Formula  Symmetry  System  Functional  Result  experimental value
Al3Be12Mg12Si22P47  P1  -  LAK  net spin moment 0.0 μB per atom  -
Rb2Y3BO4N2  R-3m  -  DFT (r2SCAN)  volume 16 A^3/atom  -
ilmenite-type MgSnO3  R-3  -  r2SCAN+rVV10  formation energy -2.4 eV atom⁻¹  -
Dion–Jacobson Ta3Ba2CsO10  -  -  DFT (r2SCAN)  ionisation energy of a hydrogen-like donor 30.31 meV; a_B* of a hydrogen-like donor 8.4 Å; total (electronic + ionic) dielectric constant ε_0 for screening of a point charge 26.8  -
WSnLiNaN4  I-4  -  r2SCAN+rVV10  compression modulus 95 GPa  -
Mo6Cu3Zn2Al13  Pmmm  (010) surface  DFT (r2SCAN)  surface energy per unit area 2.1 J m⁻²  -
Nb-Fe-Sn compound NbFeSn  P-62m  -  DFT (r2SCAN)  D_calc 8.85 g/cc; energy relative to competing phases 165 meV/atom; cohesion energy 4.73 eV atom⁻¹; density of states at the Fermi level 0.49 per eV per atom  -
MgAl4GeN6  P21  -  hybrid DFT (HSE06)  calculated smallest direct band-gap energy E_g,dir 4.89 eV; calculated E_g (with SOC) 4.89 eV  -
Fe-Ni compound FeNi3  P4/mmm  -  DFT (r2SCAN)  maximum on-site magnetic moment 2.96 μ_B; magnetization 1.33 T; abs(P(E_F)) 75 %; energy of the lowest non-ferromagnetic order relative to the ferromagnetic state 33 meV per magnetic atom  FeNi3 (Cu3Au type (L1_2), Pm-3m): ordered moment 2.97 μB (for Fe, 298 K, neutron diffraction and magnetization); FeNi3 (Pm-3m): saturation magnetisation 1.265 T (300 K)
Pb2O3 (lead oxide)  P2_1/c  -  hybrid DFT (HSE06)  volume 16 A^3/atom  volume 15.28 Å³/atom (diffraction)
Sc6Ti20WC26 (scandium titanium tungsten carbide)  Fm-3m  -  DFT (r2SCAN)  formation energy -0.8 eV atom⁻¹  -
CrCoB (chromium cobalt boride)  Pnma  (201) slab  DFT (r2SCAN)  E_vac − E_F 4.5 eV  -